Simulation summary

Calculations on Se₃Cl₂ [P2₁/c] (+2.4% [100] uniaxial strain, lateral dimensions fixed) with HSE06@PBE yield a computed E_gap of 2.38 eV.
With hybrid DFT (HSE06), we obtain for 4H-silicon carbide (pressure: 15 GPa) a computed E_gap of 3.23 eV. Experiment gives SiC (4H, P63mc) at ambient pressure a band gap of 3.2 eV (scanning tunnelling spectroscopy).
Calculations on Pb₂ZrSnO₆ [P4mm] with HSE06@PBE yield a computed E_gap of 3.54 eV.
With AM05, we obtain for Ge5SiN8 [Pm] a computed E_gap of 2.58 eV.